Computed values

VIrO4 (vanadium iridium oxide) (Cmmm, No. 65) (keeping the RuIrO4 lattice) was studied in TPSS, where its calculated Eg equals 0.00 eV.
Within r²SCAN, LaPt4Ag intermetallic (F-43m, No. 216) is found to have an average DOS within approximately ±0.2 eV of the Fermi level of 0.729 states/eV per atom, a Drude plasma energy ħω_p averaged over directions of 4.899 eV and a direction-averaged ρλ of 10.47 10⁻¹⁶ Ω m².
LiCuGa2Se4 (I-42m) (+1% uniaxial strain along [100], other dimensions held) was studied in GGA-PBEsol, where its ΔE vs. the undeformed cell equals 0.505 meV per atom and its uniaxial stress (tension positive) equals 0.735 GPa.
L12 Pt3Al (-2.4% biaxial strain parallel to (001)) was studied in HSE, where its min. optical phonon freq. at Γ (imag. as negative) equals 107.6 cm^-1.
FeSi-type RuSi was studied in GGA-PBEsol, where its min. optical phonon freq. at Γ (imag. as negative) equals 163.3 cm^-1.
Within r²SCAN, YCuSnSe2S (Cc) (-1.2% biaxial strain in the (100) plane) is found to have a calculated minimum direct band gap of 1.768 eV.
Ni2Ga2Al intermetallic (P-3m1, No. 164) (+1% (0001) biaxial strain, out-of-plane dimension fixed) was studied in HSE, where its min. optical phonon freq. at Γ (imag. as negative) equals 147.8 cm^-1.
Within vdW-DF-cx, CrMo2Os6Si3 (chromium molybdenum osmium silicide) (Immm, No. 71) (remark: doubtful: it includes the strain energy of another functional's geometry) is found to have a ΔHf of -0.01 eV/atom.
Within r²SCAN+D3(BJ), VWS4 (Amm2) is found to have a mean atomic volume of 17.9 Å^3/atom.
Within vdW-DF-cx, VNb3 (Fm-3m) is found to have an average DOS within approximately ±0.2 eV of the Fermi level of 1.550 states/eV per atom and an average band velocity magnitude at EF of 4.491 10⁵ m/s.
TaNi (P4/nmm) (+1.5% biaxial strain in the (001) plane) was studied in EAM (force field) (remark: without LO-TO splitting), where its ω_max(Γ) equals 225 cm^-1.
LaGe5 (lanthanum germanide) (Immm, No. 71) was studied in vdW-DF-cx, where its calculated Eg equals 0.00 eV. In the lab, it shows a band gap of 0 eV (a metal, no gap).